formula & space group & case & functional & remark & result & observed \\
\hline
HgCd7Te8 & F-43m & - & r2SCAN+rVV10 & - & shear modulus 14 GPa; Young's modulus 37 GPa & - \\
(001)-oriented LaBN$_2$ surface & #4 & - & r2SCAN+rVV10 & - & surface energy 1.31 J/m2 & - \\
FePtSb$_6$ & #12 & temperature: 300, grain: 50 & Boltzmann equation in PET-MAD, on a structure that the potential relaxed and DFT didn't & - & share of the lattice thermal conductivity that is tunnelling between modes at 300 K by the Boltzmann equation in a learned potential 1.04 %; share of the heat-carrying phonons' scattering that is by four-phonon collisions at 300 K by the Boltzmann equation in a learned potential 3.8 %; free path beyond which half of the heat is carried at 300 K by the Boltzmann equation in a learned potential 160.4 nm; lattice thermal conductivity along a at 300 K by the Boltzmann equation in a learned potential 8.13 W/(m K); lattice thermal conductivity along b at 300 K by the Boltzmann equation in a learned potential 7.97 W/(m K); lattice thermal conductivity along c at 300 K by the Boltzmann equation in a learned potential 8.29 W/(m K) & - \\
Co$_3$Mn$_5$O$_9$ & #4 & - & r2SCAN+U & - & volume 11.9 Å³/atom & - \\
Mn$_5$FeBi$_3$Sb$_3$ & #146 & - & r2SCAN & - & shear modulus 31 GPa; Young's modulus 79 GPa & - \\
MgSi10C10 & P3m1 & - & HSE06 & - & theoretical least direct gap 1.70 eV; density 3.13 g/cm³; energy above competing phases 51 meV/atom & - \\
BeAl2O4 & Fd-3m & - & r2SCAN & - & net moment 0.00 μB/atom & - \\
Ho$_5$Si$_3$C & #193 & - & r2SCAN, from the optical spectrum & - & plasma energy of the free electrons 2.03 eV & - \\
MgCd4S5 & I-4 & - & r2SCAN+rVV10 & - & energy of formation -0.96 eV/atom & - \\
MoO$_3$ & #173 & - & HSEsol & - & theoretical band gap 3.63 eV & MoO3 (α, orthorhombic): band gap 3.0 eV (bulk, approximate value) \\
LaAs$_3$O$_6$ & #212 & - & HSE06 & - & net moment 0.00 μB/atom & - \\
Cu$_2$HgSiTe$_3$S & #8 & - & AMSET without the carriers' screening of phonons (r2SCAN's bands fitted to HSE06's, with spin-orbit coupling) & - & mobility of holes at 300 K by AMSET 162 cm²/(V s); peak power factor with holes at 300 K by AMSET 5.7 μW/(cm K²); Seebeck coefficient with 10¹⁹ holes per cm³ at 300 K by AMSET 184 μV/K; peak figure of merit with holes at 300 K for an assumed lattice 0.15; mobility of holes at 300 K by AMSET along the second-best axis 104 cm²/(V s); rate at which polar phonons scatter holes in the pure crystal at 300 K 33.4 per ps & - \\
WMo$_2$O$_6$ & #162 & temperature: 300 & Boltzmann equation in r2SCAN+U & - & mean width of the phonons, as a share of their frequency, at 300 K by the Boltzmann equation in r2SCAN+U 0.95 %; share of the lattice thermal conductivity that is tunnelling between modes at 300 K by the Boltzmann equation in r2SCAN+U 0.91 % & - \\
LiTaO$_3$ & #167 & - & r2SCANh & - & theoretical band gap 4.64 eV & LiTaO3 (R3c): band gap 4.5 eV (UV absorption edge) \\
MnPt$_3$O$_8$ & #26 & - & r2SCAN & without scattering by spins & lattice thermal conductivity along a at 300 K by the Boltzmann equation in r2SCAN 77.15 W/(m K); lattice thermal conductivity along b at 300 K by the Boltzmann equation in r2SCAN 26.95 W/(m K); lattice thermal conductivity along c at 300 K by the Boltzmann equation in r2SCAN 35.72 W/(m K); mean lattice thermal conductivity with one isotope of each element at 300 K by the Boltzmann equation in r2SCAN 47.49 W/(m K); lattice thermal conductivity in its best direction at 300 K by the Boltzmann equation in r2SCAN 77.15 W/(m K) & - \\
CsLaZnTe$_3$ & #63 & - & r2SCAN & - & bulk modulus 18 GPa & - \\
RbAl$_3$SiSb$_2$ & #40 & - & HSE06 & - & net moment 0.00 μB/atom & - \\
Ag$_2$MgGeTe$_4$ & #82 & temperature: 900, bands: hse06, carriers: electrons, doping: 19 & r2SCAN's bands fitted to HSE06's (with spin-orbit coupling) & - & band gap of the bands used, in HSE06 with spin-orbit coupling 0.93 eV & - \\
Ca$_2$Co$_{11}$O$_{22}$ & #2 & - & r2SCAN+U & - & shear modulus 45 GPa; Young's modulus 108 GPa & - \\
LiAsSeS & Cc & - & r2SCAN+rVV10 & - & shear modulus 18 GPa; Young's modulus 44 GPa & - \\
chalcopyrite BeSnP$_2$ & - & temperature: 300 & PBEsol & - & lattice thermal conductivity in its best direction at 300 K by the Boltzmann equation in PBEsol 32.03 W/(m K); mean lattice thermal conductivity with one isotope of each element at 300 K by the Boltzmann equation in PBEsol 35.52 W/(m K); share of the heat-carrying phonons' scattering that is by four-phonon collisions at 300 K by the Boltzmann equation in PBEsol 7.3 %; free path beyond which half of the heat is carried at 300 K by the Boltzmann equation in PBEsol 427.0 nm; lattice thermal conductivity along a at 300 K by the Boltzmann equation in PBEsol 32.03 W/(m K); lattice thermal conductivity along b at 300 K by the Boltzmann equation in PBEsol 32.03 W/(m K) & - \\
(01-1)-oriented NaMoO$_2$ surface & #2 & - & r2SCAN & - & work function 2.94 eV & - \\
TeO$_2$ & #109 & - & HSE06 & - & electronic permittivity 3.88; lowest optical vibration at Γ 77 cm⁻¹; highest vibration at Γ, with the longitudinal shift 841 cm⁻¹ & TeO2 (alpha, tetragonal paratellurite, P41212): electronic permittivity 5.38 (single crystal, along c, 300 K, FT-IR reflectance) \\
PbSn$_2$GeTe$_4$ & #8 & - & HSE06 & - & theoretical least direct gap 0.64 eV & - \\